revPBE+D3 run on Ni13Nd3B2 (P6/mmm, hexagonal) finished: lattice parameter a = 4.957 angstrom, lattice constant c = 10.802 angstrom [experiment: a = 5.026, c = 10.959 Å (298 K)]
OFR2 run on chalcopyrite copper aluminium diselenide finished: lattice parameter a = 5.556 angstrom, lattice constant c = 11.000 angstrom [experiment: a = 5.617, c = 10.92 Å (chalcopyrite, 298 K)]
revTPSS run on Ca(OH)2 (P-3m1) finished: lattice parameter a = 3.604 angstrom, lattice constant c = 4.903 angstrom [experiment: a = 3.58, c = 4.89 Å (portlandite)]
PBE+D3 run on olivine-type Mg2GeSe4 finished: lattice parameter a = 13.367 angstrom, cell parameter along the b axis = 7.778 angstrom, lattice constant c = 6.316 angstrom
PBEsol run on Li3N (trilithium nitride) (P6/mmm, hexagonal) finished: lattice parameter a = 3.609 angstrom, lattice constant c = 3.848 angstrom [experiment: a = 3.648, c = 3.875 Å (293 K, powder X-ray diffraction)]
HSE06+D3 run on TmNi2B2C (thulium nickel borocarbide) (I4/mmm, tetragonal) finished: lattice parameter a = 3.459 angstrom, lattice constant c = 10.120 angstrom [experiment: a = 3.49, c = 10.628 Å (5 K, 11B-enriched, neutron powder diffraction)]
PBEsol run on Li2Mo2O5(SeO3)2 (Pmn21) finished: lattice parameter a = 8.274 angstrom, cell parameter along the b axis = 16.689 angstrom, lattice constant c = 19.274 angstrom
AM05 run on orthorhombic germanium(IV) sulfide (Fdd2, orthorhombic) (remark: it relaxed far from the starting structure) finished: lattice parameter a = 10.854 angstrom, cell parameter along the b axis = 22.795 angstrom, lattice constant c = 8.430 angstrom [experiment: a = 11.66, b = 22.34, c = 6.86 Å (diffraction, on the paper's own axes)]